First-principles data

Compound & Symmetry & System & Theory & Remark & Formation energy per atom [eV per atom] & expt. \\
\hline
Ba2SiO4 & P21/m & - & LDA & doubtful: it includes the strain energy of another functional's geometry & -3.29 & Ba2SiO4 (Pnma): formation enthalpy = -549.03 kcal/mol (298 K) \\
tetragonal Ba4Ru4AsP3 & I4mm & - & PET-OMat-S (machine-learned potential) & - & -0.80 & - \\
CsRb2Au3Sb2 & R-3m & - & r²SCAN & - & -0.58 & - \\
monoclinic In3Ga2AlP4Sb2 & Cm & - & GGA-PBEsol & - & -0.16 & - \\
orthorhombic ZrTi3W2Si4 & Amm2 & - & r²SCAN+rVV10 & doubtful: it includes the strain energy of another functional's geometry & -0.70 & - \\
Pt2Ni3 & I4/mmm & - & HSE & doubtful: it includes the strain energy of another functional's geometry & -0.17 & - \\
cubic RhAg7 & Fm-3m & - & HSE & - & 0.09 & - \\
rhombohedral Sc4Y4As4Bi3Sb & R3m & - & GGA-PBEsol & - & -1.18 & - \\
monoclinic Mg4CuGa & C2/c & - & LDA & doubtful: it includes the strain energy of another functional's geometry & -0.09 & - \\
CaAg2Ga & R-3m & - & LDA & doubtful: it includes the strain energy of another functional's geometry & -0.27 & - \\
monoclinic InGa2S2Se & Cm & - & r²SCAN-L & doubtful: it includes the strain energy of another functional's geometry & -0.65 & - \\
tetragonal Ti2TaCo3 & P4/mmm & - & r²SCAN+rVV10 & - & -0.21 & - \\
orthorhombic SrLaCo & Cmcm & - & r²SCAN & - & 0.11 & - \\
tetragonal SrZn11 & I41/amd & - & HSE & - & -0.18 & - \\
trigonal Rb5KAsBi & P3m1 & - & r²SCAN & - & -0.43 & - \\
tetragonal MgTaGe & P4/nmm & - & HSE & doubtful: it includes the strain energy of another functional's geometry & -0.30 & - \\
monoclinic HfZr3Ni4Ge4 & Pm & - & r²SCAN & - & -0.82 & - \\
trigonal Co2Ga2Sn & P-3m1 & - & GGA-PBEsol & - & -0.20 & - \\
tetragonal Mo8CP3 & P422 & - & PET-OMat-S (machine-learned potential) & - & -0.17 & - \\
monoclinic Cs2In2As2O & C2/m & - & rSCAN & doubtful: it includes the strain energy of another functional's geometry & -0.91 & - \\
1T-hafnium(IV) sulfide & P-3m1 & two-dimensional crystal, 1 monolayer & LDA & doubtful: it includes the strain energy of another functional's geometry & -1.65 & - \\
tetragonal NbPd4 & I4/m & - & vdW-DF3-opt2 & doubtful: it includes the strain energy of another functional's geometry & -0.38 & - \\
Sc3CP & Cmcm & - & AM05 & doubtful: it includes the strain energy of another functional's geometry & -0.98 & - \\
orthorhombic ZnCd5SnO8 & Immm & - & AM05 & - & -1.23 & - \\
tetragonal Y2Pt2Sn & P4/mbm & - & N12 & doubtful: it includes the strain energy of another functional's geometry & -1.10 & - \\
hexagonal Sc2NbB6 & P6/mmm & - & HSE & - & -0.99 & - \\
orthorhombic Mg5InGa2 & C222 & - & r²SCAN+D3(BJ) & doubtful: it includes the strain energy of another functional's geometry & -0.08 & - \\
MoCo3 & Pmmn & - & GGA-PBEsol & - & -0.08 & MoCo3 (P63/mmc): formation enthalpy = -21.2 kJ/mol (298 K, solid-electrolyte emf data) \\
trigonal Ta3W4Mo2 & P-3m1 & - & r²SCAN+SOC & - & -0.08 & - \\
Bi4Te4SeS & P2/m & - & vdW-DF3-opt2 & - & -0.31 & - \\
cubic erbium monosulfide & Fm-3m & - & r²SCAN & not the ground state; doubtful: it includes the strain energy of another functional's geometry & -2.27 & - \\
monoclinic MgAgGaSe3 & Cm & - & LDA & - & -0.65 & - \\